| compound | symmetry | case | functional | remark | result | lab value |
|---|---|---|---|---|---|---|
| tetragonal NiO | P4$_{2}$/mmc | - | GGA-PBEsol | - | mean atomic volume 9.6 A^3/atom | NiO (Fm-3m): volume 9.11 Å³/atom (diffraction) |
| SnGeSe$_{2}$ | - | 2D sheet, +1% equibiaxial in-plane strain | revTPSS | doubtful | E$_{vac}$ − E$_{CBM}$ 3.62 eV | - |
| MoAsBr | R3m | at 2 GPa | r2SCAN+rVV10 | - | mean atomic volume 19.9 A^3/atom | - |
| orthorhombic Hf$_{2}$ZrTiO$_{8}$ | Pmm2 | under biaxial strain of -1% in the (001) plane | GGA-PBE | - | a-axis length 3.931 Å; b-axis length 6.304 Å; lattice parameter c 9.669 Å; ρ 4.325 g/cm³; mean nearest-neighbor separation 1.939 Å; minimum first-shell distance around Zr 1.962 Å | - |